With GFN1-xTB (tight binding), we obtain for an atomically thin sheet of ordered W0.5Mo0.5S2 (biaxial strain ε∥ = -1%) a mean electron effective mass of 0.55 electron masses. Calculations on SiC in Cm, #8 with GGA-PBEsol yield a volume of 10.8 Å³ per atom. In experiments on SiC (R3m), the volume is 10.36 Å³/atom (diffraction). With rigid-ion Morse (force field), we obtain for SnTiMg2O6 in R3, #146 a shear modulus (Hill average) of 73.76 GPa, a Young's modulus (Hill average) of 191.2 GPa, an elastic constant C11 of 305.0 GPa, an elastic constant C12 of 121.5 GPa, an elastic constant C13 of 82.00 GPa and an elastic constant C33 of 241.3 GPa. With PET-OMAD-S (machine-learned potential), we obtain for NbSc in R-3m, #166 a volume of 19.6 Å³ per atom. Calculations on In6Ag4K in P-6m2, #187 with r²SCAN yield a density of states within about 0.4 eV of the Fermi level of 0.301 states/eV per atom. Calculations on ZnHg2PbTe4 in Aem2, #39 with MACE-MPA-0 (machine-learned potential) yield a bulk modulus of 32 GPa. Calculations on ScYBN3 in Pm, #6 with MACE-MPA-0 (machine-learned potential) (remark: doubtful: it relaxed to a cell whose proportions differ from the given one's by over 8%) yield a volume of 12.5 Å³ per atom. With GGA-PBEsol, we obtain for an atomically thin sheet of HgGeSe2 a lattice constant a of 4.109 Å, a mean distance to the nearest neighbour of 2.595 Å and a height between the outermost atoms of 4.738 Å. Calculations on ordered In0.5Ga0.5Sb in P3m1, #156 with GGA-PBEsol yield a lattice constant a of 4.442 Å, a lattice constant c of 7.340 Å, a density of 5.667 g/cm³ and a mean distance to the nearest neighbour of 2.694 Å. Calculations on Co3NiSi8 in Pm-3m (+1.6% uniaxial strain along [001]) with PET-MAD-S 1.6 (machine-learned potential) yield a volume of 12.6 Å³ per atom. Calculations on Co2Cu in P-3m1 with GGA-PBE yield a net magnetic moment of 1.05 μB per atom. Calculations on 2H-InCuO2 with DFT-LDA yield a calculated smallest direct gap of 0.679 eV. With SevenNet-l3i5 (machine-learned potential), we obtain for MoP in P63/mmc, #194 (under biaxial strain of +3% in the (0001) plane, other dimensions fixed) an energy relative to the unstrained cell of 26.14 meV/atom and a mean in-plane stress, positive in tension of 8.979 GPa. Calculations on TiO2 in Fd-3m (-1.5% biaxial strain in the (110) plane) with GGA-PBEsol yield a volume of 24.0 Å³ per atom. In experiments on unstrained TiO2 (P42/mnm), the volume is 10.41 Å³/atom (diffraction). With HSEsol, we obtain for zinc-blende SiGe in F-43m a calculated band gap of 1.12 eV. Experimentally, Si0.5Ge0.5 (alloy, amorphous) has an optical gap of 1.43 eV (film, hydrogenated a-Si,Ge:H, about 50 at.% Ge, magnetron sputtered, Tauc plot). With GGA-PBE, we obtain for PbAlZr4 in P-6m2, #187 a volume of 22.2 Å³ per atom. With DFT-LDA, we obtain for Al4Ir2Ru2Mo in P3m1, #156 (ε_[0001] = +3%, uniaxial) a density of states within about 0.2 eV of the Fermi level of 0.688 states/eV per atom, an energy relative to the unstrained cell of 4.430 meV/atom and a uniaxial stress, positive in tension of 3.028 GPa. Calculations on Zr3O in R32 (-3% uniaxial strain along [11-20]) with vdW-DF-cx yield a density of states within about 0.4 eV of the Fermi level of 0.633 states/eV per atom. With GGA-PBE, we obtain for CdGe2HfO5 in P3m1 (on the lattice of ZnGe2HfO5) a calculated band gap of 0.00 eV. Calculations on an atomically thin sheet of SnSSe (uniaxially strained in-plane by +2.25%, normal to a shortest lattice vector, remaining dimensions unchanged) with GGA-PBE yield a mean distance to the nearest neighbour of 2.658 Å, a height between the outermost atoms of 3.263 Å, a shortest distance from S to its first shell of neighbours of 2.613 Å and a longest distance from S to its first shell of neighbours of 2.650 Å. With GGA-PBE, we obtain for Bi2FeInO6 in R3 a net magnetic moment of 0.50 μB per atom. With rev-vdW-DF2, we obtain for Ge2Si in I-4m2, #119 (under biaxial strain of +2% in the (110) plane) (remark: doubtful: the gap is so narrow that the bands may be inverted) a hole mass (harmonic mean over directions) of 0.048 m_e. With GGA-PBE, we obtain for CdF2 in P42/mnm, #136 a static dielectric constant of 7.5. Experiment gives CdF2 (Fm-3m) a static permittivity of 8.33 (300 K, 100 kHz to 10 MHz). With SevenNet-0 (machine-learned potential), we obtain for Ge6Si5C in P3m1, #156 a lowest optical phonon at the zone centre (negative if imaginary) of 45.66 cm⁻¹. Calculations on Ni6FeMn in P4/mmm, #123 with GGA-PBE yield a net magnetic moment of 1.23 μB per atom. Calculations on Pb2Lu2O7 in C2/m, #12 with GGA-PBE yield a formation energy of -1.90 eV per atom. With GGA-PBE, we obtain for GeSi5 in P3m1, #156 (ε_[0001] = +1%, uniaxial) a hole mass (harmonic mean over directions) of 0.192 m_e, an energy relative to the unstrained cell of 1.092 meV/atom and a uniaxial stress, positive in tension of 1.687 GPa. With GGA-PBE, we obtain for Hf2Si2PI in P4mm, #99 (remark: without LO-TO splitting) a highest zone-center phonon frequency of 319 cm⁻¹. Calculations on MoTiHf2C4 in C2/m, #12 (ε_[010] = -0.5%, uniaxial) with r²SCAN yield a volume of 11.2 Å³ per atom. Calculations on AgCuAu2Na12O8 in Amm2, #38 with HSEsol yield a calculated smallest direct gap of 2.920 eV. With GGA-PBE, we obtain for w-BN (remark: without LO-TO splitting) a highest zone-center phonon frequency of 1110 cm⁻¹. When BN (hexagonal, P63/mmc) is measured, the highest zone-centre phonon is 1370 cm⁻¹ (Lorentz oscillator parameters from literature infrared data). With GGA-PBEsol, we obtain for ordered FeSn0.5Si0.5 in P-6m2, #187 a volume of 15.0 Å³ per atom.